Calculated properties

Task: estimate the GGA-PBE result for wurtzite ZnSe (+3% isotropic strain within the (0001) plane).
Answer: volume per atom 25 Å3/atom
When unstrained ZnSe (P63mc) is measured, the volume is 22.39 Å³/atom (diffraction).

Task: estimate the RPBE result for CdPbPSb in R3m.
Answer: enthalpy of formation 0.1 eV per atom